{"compound": "GeSi₂O₆", "space_group": "C222, no. 21", "system": "+1% [001] uniaxial strain", "method": "MACE-MPA-0 (machine-learned potential)", "V/N [Å^3/atom]": 14.9}
{"compound": "silicon carbide", "space_group": "P6₃/mmc, no. 194", "method": "PBEsol", "V/N [Å^3/atom]": 8.4, "measured": "SiC (51-layer polytype, R3m): volume 10.34 Å³/atom (diffraction)"}
{"compound": "AlGa₃O₆", "space_group": "R3, no. 146", "system": "-0.75% [0001] uniaxial strain", "method": "PBEsol", "V/N [Å^3/atom]": 9.4}
{"compound": "MgGe₂SnO₅", "space_group": "P3m1, no. 156", "method": "rev-vdW-DF2", "V/N [Å^3/atom]": 15.0}
{"compound": "Fe3NiAs4", "space_group": "Pm", "method": "LDA", "V/N [Å^3/atom]": 12.7}
{"compound": "MoSSe", "space_group": "Cm, no. 8", "system": "external pressure of 1 GPa", "method": "PET-OMAD-S+D3(BJ) (machine-learned potential)", "V/N [Å^3/atom]": 17.3}
{"compound": "Nb₂P₅", "space_group": "Pnma, no. 62", "system": "+0.5% (001) biaxial strain", "method": "SevenNet-0 (machine-learned potential)", "V/N [Å^3/atom]": 16.2}
{"compound": "Zn₅Sb", "space_group": "R32, no. 155", "method": "revPBE", "V/N [Å^3/atom]": 20.1}
{"compound": "MnCd₃As₂I₂", "space_group": "P3m1, no. 156", "system": "+2% [11̄00] uniaxial strain", "method": "PBEsol", "V/N [Å^3/atom]": 32.1}
{"compound": "Fe5Co2Ni3", "space_group": "P2/m", "method": "MEAM (force field)", "V/N [Å^3/atom]": 11.5}
{"compound": "AlGaCu₂O₄", "space_group": "P3̄m1, no. 164", "system": "-1% (0001) biaxial strain", "method": "MACE-MPA-0+D3(BJ) (machine-learned potential)", "V/N [Å^3/atom]": 10.4}
{"compound": "TaMoIn6", "space_group": "P4/mmm", "system": "+1% biaxial strain in the (100) plane", "method": "SevenNet-l3i5 (machine-learned potential)", "V/N [Å^3/atom]": 20.7}
{"compound": "Sn₄CuAg₁₁", "space_group": "Fmm2, no. 42", "system": "+1.5% (010) biaxial strain", "method": "r²SCAN", "V/N [Å^3/atom]": 18.7}
{"compound": "Nb4VN5", "space_group": "I4/mmm", "system": "+3% biaxial strain in the (100) plane", "method": "PBEsol", "V/N [Å^3/atom]": 10.5}
{"compound": "rock-salt barium telluride", "space_group": "Fm3̄m, no. 225", "method": "PBE", "V/N [Å^3/atom]": 44.1, "measured": "volume 42.62 Å³/atom (diffraction)"}
{"compound": "Cd3ZnTe2Se2", "space_group": "Cmm2", "method": "PET-OMAD-S (machine-learned potential)", "V/N [Å^3/atom]": 29.5}